Simulation summary

crystal  space group  system  experiment  functional  remark  result
dysprosium aluminoborate (DyAl3(BO3)4)  R32, #155  300 K  -  DFT (r2SCAN)  -  κL along a 9.9 W/m·K; lattice thermal conductivity κl in the b direction 9.9 W/m·K; lattice thermal conductivity along the c axis 10 W/m·K
HgIn4As4Se  R3m  at 300 K  -  r2SCAN+rVV10  -  κ_lat 2.9 W/m·K; lattice thermal conductivity κ_pure of isotopically pure material 2.9 W/m·K; κL at 100 nm grain size 2.2 W/m·K; lattice component of thermal diffusivity 2.1 mm²/s; constant-volume volumetric heat capacity ρc_v 1.40 MJ/(m³ K); Cv-weighted anharmonic phonon linewidth as % of frequency 2.5
SrAlSiN3  P2_1, #4  600 K  -  DFT (r2SCAN)  -  κ_lat 8.6 W/m·K; lattice thermal conductivity κ_pure of isotopically pure material 8.6 W/m·K; κL at 100 nm grain size 5.0 W/m·K; lattice component of thermal diffusivity 2.9 mm²/s; constant-volume volumetric heat capacity ρc_v 2.98 MJ/(m³ K); Cv-weighted anharmonic phonon linewidth as % of frequency 1.9
AgCu2NbSe4  P-42m  at 300 K  -  r2SCAN+rVV10  -  κ_lat 4.0 W/m·K; lattice thermal conductivity κ_pure of isotopically pure material 4.1 W/m·K; κL at 100 nm grain size 2.0 W/m·K; lattice component of thermal diffusivity 2.5 mm²/s; constant-volume volumetric heat capacity ρc_v 1.63 MJ/(m³ K); Cv-weighted anharmonic phonon linewidth as % of frequency 2.0
PdGeO4  C2/m  at 600 K  -  r2SCAN+rVV10  -  κL along a 3.2 W/m·K; lattice thermal conductivity κl in the b direction 37 W/m·K; lattice thermal conductivity along the c axis 39 W/m·K
BaSrMgSbAs  Cmc21  at 300 K  -  r2SCAN+rVV10  -  κL along a 2.7 W/m·K; lattice thermal conductivity κl in the b direction 1.4 W/m·K; lattice thermal conductivity along the c axis 2.2 W/m·K
kermesite (antimony oxysulfide)  -  300 K  -  r2SCAN+rVV10  -  κL along a 1.4 W/m·K; lattice thermal conductivity κl in the b direction 4.3 W/m·K; lattice thermal conductivity along the c axis 1.1 W/m·K
rhombohedral graphite (carbon)  -  300 K  C (Fd-3m): thermal conductivity 2200 W/(m K) (300 K)  r2SCAN+rVV10  Its ground state's k-mesh showed a gap that its calculated bands lack, so these runs had an insulator's smearing and k-points, and their numbers may be far off; metallic, and in good metals electrons carry most of the heat; the lattice part leaves out scattering by electrons, so may be too high  κ_lat 990 W/m·K; lattice thermal conductivity κ_pure of isotopically pure material 1000 W/m·K; κL at 100 nm grain size 250 W/m·K; lattice component of thermal diffusivity 620 mm²/s; constant-volume volumetric heat capacity ρc_v 1.61 MJ/(m³ K); Cv-weighted anharmonic phonon linewidth as % of frequency 0.22
CaLaCrTiO6  Pc, #7  300 K  -  r2SCAN+U  -  κL along a 5.0 W/m·K; lattice thermal conductivity κl in the b direction 4.9 W/m·K; lattice thermal conductivity along the c axis 5.0 W/m·K
CoPtF6  P-31c, #163  600 K  -  r2SCAN+U  -  κL along a 2.8 W/m·K; lattice thermal conductivity κl in the b direction 2.8 W/m·K; lattice thermal conductivity along the c axis 3.8 W/m·K
V3OF5  C2/m, #12  600 K  -  r2SCAN+U  -  κ_lat 4.5 W/m·K; lattice thermal conductivity κ_pure of isotopically pure material 4.5 W/m·K; κL at 100 nm grain size 4.0 W/m·K; lattice component of thermal diffusivity 1.4 mm²/s; constant-volume volumetric heat capacity ρc_v 3.32 MJ/(m³ K); Cv-weighted anharmonic phonon linewidth as % of frequency 3.6
Ag2TeO4  C2/m  at 300 K  -  DFT (r2SCAN)  -  κL along a 3.2 W/m·K; lattice thermal conductivity κl in the b direction 7.3 W/m·K; lattice thermal conductivity along the c axis 2.4 W/m·K
Ba4PdTi2O10  Cmce, #64  300 K  -  DFT (r2SCAN)  -  κL along a 2.2 W/m·K; lattice thermal conductivity κl in the b direction 1.4 W/m·K; lattice thermal conductivity along the c axis 2.0 W/m·K
Ni2PdF8  C2/m, #12  300 K  -  r2SCAN+U  -  κL along a 5.1 W/m·K; lattice thermal conductivity κl in the b direction 6.3 W/m·K; lattice thermal conductivity along the c axis 4.5 W/m·K
Y2Ti2O5Se2  I4/mmm, #139  300 K  -  DFT (r2SCAN)  -  κ_lat 5.8 W/m·K; lattice thermal conductivity κ_pure of isotopically pure material 5.8 W/m·K; κL at 100 nm grain size 4.5 W/m·K; lattice component of thermal diffusivity 2.7 mm²/s; constant-volume volumetric heat capacity ρc_v 2.17 MJ/(m³ K); Cv-weighted anharmonic phonon linewidth as % of frequency 3.2
Fe2Co3Ge  P-3m1, #164  300 K  -  DFT (r2SCAN)  metallic, and in good metals electrons carry most of the heat; the lattice part leaves out scattering by electrons, so may be too high  κL along a 32 W/m·K; lattice thermal conductivity κl in the b direction 32 W/m·K; lattice thermal conductivity along the c axis 32 W/m·K
indium tellurate (In2TeO6)  P321, #150  600 K  -  DFT (r2SCAN)  -  κ_lat 4.1 W/m·K; lattice thermal conductivity κ_pure of isotopically pure material 4.1 W/m·K; κL at 100 nm grain size 2.9 W/m·K; lattice component of thermal diffusivity 1.3 mm²/s; constant-volume volumetric heat capacity ρc_v 3.08 MJ/(m³ K); Cv-weighted anharmonic phonon linewidth as % of frequency 2.6
CoCrWO6  P42nm  at 300 K  -  r2SCAN+U  -  κ_lat 24 W/m·K; lattice thermal conductivity κ_pure of isotopically pure material 24 W/m·K; κL at 100 nm grain size 11 W/m·K; lattice component of thermal diffusivity 8.3 mm²/s; constant-volume volumetric heat capacity ρc_v 2.93 MJ/(m³ K); Cv-weighted anharmonic phonon linewidth as % of frequency 0.84
Ca2MgBiN  P4/mmm  at 600 K  -  DFT (r2SCAN)  metallic, and in good metals electrons carry most of the heat; the lattice part leaves out scattering by electrons, so may be too high  κL along a 2.3 W/m·K; lattice thermal conductivity κl in the b direction 2.3 W/m·K; lattice thermal conductivity along the c axis 2.7 W/m·K
Mg4MnTe4S  I-4, #82  300 K  -  r2SCAN+rVV10  -  κL along a 7.0 W/m·K; lattice thermal conductivity κl in the b direction 7.0 W/m·K; lattice thermal conductivity along the c axis 6.4 W/m·K
Ba7Ti2Nb4O21  R-3m, #166  300 K  -  DFT (r2SCAN)  -  κ_lat 3.2 W/m·K; lattice thermal conductivity κ_pure of isotopically pure material 3.2 W/m·K; κL at 100 nm grain size 2.5 W/m·K; lattice component of thermal diffusivity 1.3 mm²/s; constant-volume volumetric heat capacity ρc_v 2.38 MJ/(m³ K); Cv-weighted anharmonic phonon linewidth as % of frequency 2.3
MgAl10O16  R3m, #160  300 K  -  DFT (r2SCAN)  -  κL along a 26 W/m·K; lattice thermal conductivity κl in the b direction 26 W/m·K; lattice thermal conductivity along the c axis 25 W/m·K
CaHfV2O8  I-4m2, #119  600 K  -  DFT (r2SCAN)  -  κ_lat 2.7 W/m·K; lattice thermal conductivity κ_pure of isotopically pure material 2.7 W/m·K; κL at 100 nm grain size 2.4 W/m·K; lattice component of thermal diffusivity 0.89 mm²/s; constant-volume volumetric heat capacity ρc_v 3.01 MJ/(m³ K); Cv-weighted anharmonic phonon linewidth as % of frequency 6.4
BaMn2(P2O7)2  P-1, #2  300 K  -  r2SCAN+U  -  κL along a 3.5 W/m·K; lattice thermal conductivity κl in the b direction 3.5 W/m·K; lattice thermal conductivity along the c axis 2.1 W/m·K
barium pyroborate (Ba2B2O5)  P2_1/c, #14  300 K  -  DFT (r2SCAN)  -  κ_lat 1.6 W/m·K; lattice thermal conductivity κ_pure of isotopically pure material 1.6 W/m·K; κL at 100 nm grain size 1.2 W/m·K; lattice component of thermal diffusivity 0.87 mm²/s; constant-volume volumetric heat capacity ρc_v 1.78 MJ/(m³ K); Cv-weighted anharmonic phonon linewidth as % of frequency 4.5
gadolinium orthothiophosphate (GdPS4)  I4_1/acd, #142  600 K  -  DFT (r2SCAN)  -  κL along a 0.95 W/m·K; lattice thermal conductivity κl in the b direction 0.95 W/m·K; lattice thermal conductivity along the c axis 1.1 W/m·K
CaAl2SiO6  Cc, #9  300 K  -  DFT (r2SCAN)  -  κ_lat 8.3 W/m·K; lattice thermal conductivity κ_pure of isotopically pure material 8.3 W/m·K; κL at 100 nm grain size 5.6 W/m·K; lattice component of thermal diffusivity 3.2 mm²/s; constant-volume volumetric heat capacity ρc_v 2.60 MJ/(m³ K); Cv-weighted anharmonic phonon linewidth as % of frequency 1.3
zirconium(IV) selenide (ZrSe2)  P2_1/m, #11  300 K  -  DFT (r2SCAN)  -  κL along a 3.6 W/m·K; lattice thermal conductivity κl in the b direction 5.9 W/m·K; lattice thermal conductivity along the c axis 6.7 W/m·K
Sr3Cu2Zn2As4  P-3m1, #164  300 K  -  DFT (r2SCAN)  -  κ_lat 4.2 W/m·K; lattice thermal conductivity κ_pure of isotopically pure material 4.2 W/m·K; κL at 100 nm grain size 2.9 W/m·K; lattice component of thermal diffusivity 2.4 mm²/s; constant-volume volumetric heat capacity ρc_v 1.78 MJ/(m³ K); Cv-weighted anharmonic phonon linewidth as % of frequency 1.6
sinoite (disilicon dinitride oxide)  -  300 K  -  DFT (r2SCAN)  -  κL along a 77 W/m·K; lattice thermal conductivity κl in the b direction 97 W/m·K; lattice thermal conductivity along the c axis 100 W/m·K
monoclinic silicon monoarsenide  -  600 K  -  r2SCAN+rVV10  -  κ_lat 12 W/m·K; lattice thermal conductivity κ_pure of isotopically pure material 12 W/m·K; κL at 100 nm grain size 6.3 W/m·K; lattice component of thermal diffusivity 6.7 mm²/s; constant-volume volumetric heat capacity ρc_v 1.74 MJ/(m³ K); Cv-weighted anharmonic phonon linewidth as % of frequency 0.87
CuPtF6  Cc, #9  300 K  -  DFT (r2SCAN)  -  κ_lat 3.0 W/m·K; lattice thermal conductivity κ_pure of isotopically pure material 3.0 W/m·K; κL at 100 nm grain size 2.4 W/m·K; lattice component of thermal diffusivity 1.0 mm²/s; constant-volume volumetric heat capacity ρc_v 2.84 MJ/(m³ K); Cv-weighted anharmonic phonon linewidth as % of frequency 3.2